According to PBEsol, ZnAl [P-6m2] (wavelength: 633, thickness: 10) has an average C_abs/V of a small sphere in water (λ = 400–700 nm) of 2.4 μm² per μm³, an average C_abs/V of a small sphere in water (λ = 700–1350 nm) of 0.7 μm² per μm³ and a ⟨ε2^inter⟩ (λ = 800–2500 nm) of 100.8.
At the r2SCAN level, LiAc3AlS7 [#173] shows a net spin moment of 0.00 μB per atom.
According to r2SCAN+rVV10, PdCl3 [#71] has a theoretical energy band gap of 0.00 eV.
According to G0W0 from r2SCAN, ZnC2PH6Cl [#36] has a theoretical direct–fundamental quasiparticle gap difference (G₀W₀, electron–hole interaction neglected) of 0.09 eV.
According to r2SCAN, BaTeO3 [Ama2] has an electron density-of-states effective mass of 2.84 m0, a smallest principal value of the conduction-band effective mass tensor of 0.69 m0, a maximum directional electron effective mass of 13.73 m0, a vertical energy gap from the conduction band edge to the next band up of 1.08 eV, a m*_DOS,h of 7.15 m0 and a minimum eigenvalue of the hole effective-mass tensor of 0.53 m0.
According to r2SCAN, LiCoGe [#129] has a density of 5.25 g/cc, a ΔE vs. competing phases of -2 meV per atom, an energy of cohesion of 3.62 eV per atom and a density of states at the Fermi level of 0.28 per eV per atom.
According to r2SCAN+D3, SbBr3 [#146] has a net spin moment of 0.00 μB per atom.
At the r2SCAN+rVV10 level, LiSCN [#59] (remark: without LO-TO splitting) shows a highest phonon wavenumber at q = 0 (without LO–TO splitting) of 2107 1/cm.
According to r2SCAN+rVV10 with independent particles and HSE06's gap, at long wavelengths, Ca3SbP [#221] has a long-wavelength birefringence in the independent-particle approximation of 0.000 and a n(0) (IPA) of 3.11.
According to time-dependent LDA, KSbCl6 [R-3m] has an energy of the dominant peak in the electron energy-loss spectrum from time-dependent DFT of 21.2 eV.
At the r2SCAN+D4 level, MoO3·H2O [#1] shows a density of 3.77 g/cc and a ΔE vs. competing phases of -3 meV per atom. As measured, H2MoO4 (phase not stated) has a density of 3.112 g/cm³.
According to HSE06, Li2TiO3 [#36] has a theoretical energy band gap of 5.79 eV.
According to r2SCAN, Rb2P3 [Fmmm] has an electron density-of-states effective mass of 0.769 m0, a smallest principal value of the conduction-band effective mass tensor of 0.34 m0, a maximum directional electron effective mass of 1.48 m0, a vertical energy gap from the conduction band edge to the next band up of 0.49 eV, a m*_DOS,h of 0.942 m0 and a minimum eigenvalue of the hole effective-mass tensor of 0.553 m0.
According to r2SCAN, RbIO3 [#160] has a ΔEf of -1.04 eV per atom.
According to r2SCAN, YSb2Te [#63] has a density of 6.36 g/cc, a ΔE vs. competing phases of 158 meV per atom, an energy of cohesion of 3.68 eV per atom and a density of states at the Fermi level of 0.35 per eV per atom.
According to HSE06, (NO)(BrF4) [I4cm] has a theoretical energy band gap of 3.28 eV.
At the r2SCAN level, LiZnB3C3 [#12] shows a ΔEf of -0.09 eV per atom.
According to r2SCAN, Li2AgH2 [I4/mmm] has a ΔEf of -0.23 eV per atom.
According to r2SCAN+rVV10, InPS4 [#82] has a V/N of 24.1 Å³ per atom. In the lab, it shows a volume of 23.87 Å³/atom (diffraction).
According to r2SCAN+rVV10, Li2Hg3PbBi4 [P4mm] has a theoretical energy band gap of 0.00 eV.
At the r2SCAN, of the electrons alone level, Y2(CN2)3 [#12] shows a birefringence Δn of 0.680 and a refractive index n of 2.056.
According to HSE06, CaPb2Cl6 [#139] has a theoretical minimum direct energy gap of 4.92 eV.
According to r2SCAN, CsPtTlP2 [#63] has an electronic part of the relative permittivity (εel) of 12.77.
According to r2SCAN with spin-orbit coupling, Na3YBi2 [#31] has a Rashba spin-orbit coupling strength at the top of the valence band in r2SCAN of 0.14 eV Å and a r2SCAN VBM valley splitting of 0.000 meV.